Q: What does GGA-PBEsol give for a 2D sheet of WSSe?
A: The lowest optical-branch frequency at the BZ center (negative for an imaginary mode) is 112.9 cm-1.

Task: estimate the LDA result for TiSiC2 (space group P3m1) (+1.2% biaxial strain in the (0001) plane).
Answer: mean atomic volume 11 Å3/atom

Task: estimate the rigid-ion Morse (force field) result for BaSr2Ti3O9 (space group P-3m1).
Answer: mean atomic volume 12 Å3/atom

Q: What does GGA-PBEsol give for tetragonal MgLa₆Si (space group P4/mmm)?
A: The mean atomic volume is 29 Å3/atom.

Task: estimate the PBE0@PBE result for trigonal Cd₃HgS₄ (space group P3m1) (under uniaxial strain of +2% in the [112̄0] direction).
Answer: computed direct band gap 2.126 eV

Task: estimate the PW91 result for orthorhombic LaHfCoAu (space group Amm2).
Answer: DOS within ~0.2 eV of E_F 0.852 states/eV per atom and average electron speed at the Fermi level 3.388 10⁵ m/s

Q: What does GGA-PBEsol give for a sheet of ZrSSe?
A: The EA is 5.4 eV.

Q: What does r²SCAN give for orthorhombic Ti₂GeO₆ (space group C222)?
A: The mean atomic volume is 19 Å3/atom.

Task: estimate the GGA-PBEsol result for tetragonal LiMg (space group P4/mmm).
Answer: DOS within ~0.2 eV of E_F 0.411 states/eV per atom, average electron speed at the Fermi level 9.110 10⁵ m/s, Hill-averaged shear modulus G_H 16.79 GPa, Hill Young's modulus E_H 41.50 GPa, single-crystal elastic constant C44 31.13 GPa and ν_H 0.236

Q: What does r²SCAN give for tetragonal Zr₂Fe (under uniaxial strain of +0.5% in the [100] direction)?
A: The lattice parameter c is 5.745 Å, the density ρ is 7.098 g cm⁻³, the avg. NN distance r_NN is 2.692 Å, the shortest Zr nearest-neighbour distance is 2.692 Å, the distance from zirconium to the furthest atom in its first coordination sphere is 2.706 Å and the avg. transverse strain ε_T is -0.206 %.
Experimentally, unstrained Zr2Fe (I4/mcm) has a = 6.369, c = 5.591 Å (powder X-ray diffraction).

Task: estimate the MS2 result for Ta2Nb3N5 (space group R-3m).
Answer: mean atomic volume 11 Å3/atom

Q: What does SevenNet-l3i5 (machine-learned potential) give for rhombohedral MgCdTi₂O₆ (space group R3) (under uniaxial strain of +2.4% in the [11̄00] direction)?
A: The energy relative to the unstrained structure is 3.796 meV per atom and the uniaxial stress (+ tensile, − compressive) is 4.464 GPa.